According to r2SCAN, ScRu2Si2 (space group P4/nmm) has a mean atomic volume of 15.8 Å3/atom.
At the r2SCAN level, Zr3Be3Si2B (space group P-62m, #189) shows a mean atomic volume of 13.6 Å3/atom.
At the r2SCAN level, omeiite (OsAs2) (space group Pnnm) shows a mean atomic volume of 17.1 Å3/atom. Measurements on it find a volume of 16.66 Å³/atom (298 K, diffraction).
According to r2SCAN, BaMg4 (space group I4/mmm, #139) has a mean atomic volume of 32.2 Å3/atom.
At the r²SCAN+rVV10 level, Na2W2O7 (space group P-1) shows a mean atomic volume of 13.5 Å3/atom. In experiments on Na2W2O7 (Cmce), the volume is 14.36 Å³/atom (diffraction).
At the r2SCAN level, rhombohedral perovskite PrNiO3 shows a mean atomic volume of 11.1 Å3/atom. Experimentally, PrNiO3 (Pnma) has a volume of 11.11 Å³/atom (diffraction).
According to PBEsol, chalcopyrite CuAlS2 has a mean atomic volume of 18.1 Å3/atom. Experiment gives it a volume of 18.57 Å³/atom (diffraction).
According to HSE06+D3, TlCrS2 (space group R3m) has a mean atomic volume of 20.1 Å3/atom. In experiments on it, the volume is 19.80 Å³/atom (diffraction).
According to r²SCAN+rVV10, RaPt2P (space group P4/nmm, #129) has a mean atomic volume of 23.5 Å3/atom.
According to HSE06, Cu2InAlTe4 (space group I-4) has a mean atomic volume of 29.1 Å3/atom.
At the PBEsol level, ErNb4C5 (space group R-3m, #166) shows a mean atomic volume of 11.6 Å3/atom.
At the r2SCAN level, LiRh3 (space group Imm2, #44) shows a mean atomic volume of 13.2 Å3/atom.
According to r²SCAN+rVV10, NaCuZrS3 (space group Cmcm, #63) has a mean atomic volume of 19.1 Å3/atom.
According to r²SCAN+rVV10, WSeBr4 (space group I4, #79) has a mean atomic volume of 31.3 Å3/atom.
According to r2SCAN, ZnPt(CN)4 (space group Immm, #71) (spin polarisation off) has a mean atomic volume of 16.0 Å3/atom.
At the r²SCAN+rVV10 level, KSbCl6 (space group R-3m) shows a mean atomic volume of 27.8 Å3/atom.